{"compound": "YZn5", "space_group": "P6/mmm", "method": "SevenNet-l3i5 (machine-learned potential)", "formation energy per atom [eV per atom]": -0.30}
{"compound": "tetragonal WIrO6", "space_group": "P4/mmm", "system": "uniaxial strain ε = -1.2% along [001]", "method": "DFT-r2SCAN", "cell volume per atom [Å3/atom]": 13.4}
{"compound": "chalcopyrite CuInSe2", "space_group": "I-42d", "system": "-3% uniaxial strain along [001]", "lab value": "unstrained CuInSe2 (chalcopyrite, I-42d): a = 5.789, c = 11.612 Å (298 K); unstrained CuInSe2 (tetragonal, I-42d): density = 5.78 g/cm³", "method": "DFT-PBE", "lattice parameter along the a axis [angstrom]": 5.939, "c-axis lattice parameter [angstrom]": 11.46, "crystallographic density D_x [g/cc]": 5.529, "mean nearest-neighbor separation [angstrom]": 2.492, "shortest bond length from Se to its first coordination sphere [angstrom]": 2.439, "d_max from Se to its first coordination shell [angstrom]": 2.653}
{"compound": "tetragonal FePt2Ni9", "space_group": "P4/mmm", "method": "DFT (LDA)", "DOS within ~0.4 eV of E_F [states/eV per atom]": 1.401, "spin polarization around the Fermi energy [%]": -45.41, "largest atomic spin magnetic moment [Bohr magnetons]": 2.798}
{"compound": "rhombohedral Zr3W3Sb2", "space_group": "R32", "method": "DFT-PBE", "DOS within ~0.2 eV of E_F [states/eV per atom]": 0.471}
{"compound": "cubic LiLaHfTiO6", "space_group": "F-43m", "method": "DFT-PBEsol", "CBM effective mass [m_e]": 0.60}
{"compound": "orthorhombic In2CO", "space_group": "Imma", "method": "MACE-MPA-0 (machine-learned potential)", "formation energy per atom [eV per atom]": 0.01}
{"compound": "Si5Ge3Sn2", "space_group": "R3m", "method": "DFT-PBEsol", "lattice parameter along the a axis [angstrom]": 3.997, "c-axis lattice parameter [angstrom]": 50.28, "crystallographic density D_x [g/cc]": 4.266, "mean nearest-neighbor separation [angstrom]": 2.437, "shortest bond length from Ge to its first coordination sphere [angstrom]": 2.396, "d_max from Ge to its first coordination shell [angstrom]": 2.633}
{"compound": "orthorhombic AgCuS", "space_group": "Cmcm", "system": "-3.6% (010) biaxial strain, out-of-plane dimension fixed", "method": "PET-OMAD-S+D3(BJ) (machine-learned potential)", "remark": "doubtful: it relaxed to a cell whose proportions differ from the given one's by over 8%; without LO-TO splitting", "top zone-centre optical mode [cm⁻¹]": 348}
{"compound": "monoclinic ordered Hf0.5Zr0.5O2", "space_group": "P21/m", "system": "(001) biaxial strain, ε = -2%", "method": "DFT-PBE", "CBM effective mass [m_e]": 0.79}
{"compound": "B1 PbSe", "lab value": "volume = 28.71 Å³/atom (diffraction)", "method": "DFT-r2SCAN", "cell volume per atom [Å3/atom]": 29.4}
{"compound": "GeSi3", "space_group": "Cmcm", "method": "DFT (LDA)", "bulk modulus B_0 [GPa]": 91}
{"compound": "monoclinic HfPtS4", "space_group": "P2/m", "method": "PET-OMAD-S+D3(BJ) (machine-learned potential)", "cell volume per atom [Å3/atom]": 18.4}
{"compound": "rhombohedral Ba10As5ClBr4", "space_group": "R-3m", "method": "AM05", "remark": "doubtful", "harmonic mean of the directional hole effective masses [m_e]": 1.560}
{"compound": "orthorhombic HgGeSe2", "space_group": "Pmn21", "method": "DFT-HSE06", "calculated smallest direct gap [eV]": 1.089}
{"compound": "cubic Au4OS", "space_group": "P-43m", "method": "PBEsol+D3(BJ)", "lowest optical-branch frequency at the BZ center (negative for an imaginary mode) [cm⁻¹]": 14.24}